DFT results

formula & space group & case & measured & method & computed band gap E$_{g}$ [eV] \\
\hline
Au$_{6}$Ag$_{2}$Ge & Cmmm & - & - & HISS & 0.00 \\
(11-20)-oriented InGaZnO$_{4}$ surface & R3m & film thickness 6.6 Å & bulk InGaZnO4 (R-3m): band gap 3.27 eV (powder, optical gap) & r²SCAN & 2.07 \\
Ba$_{2}$SrS$_{3}$ & - & (100)-oriented film, thickness ≈ 11 Å, indexed as {110} in the underlying cubic cell, Ra substituted for the outermost Ba & - & HISS & 2.97 \\
(11-20)-oriented RuTlF$_{6}$ surface & R-3m & film thickness 15.5 Å & - & HISS & 3.75 \\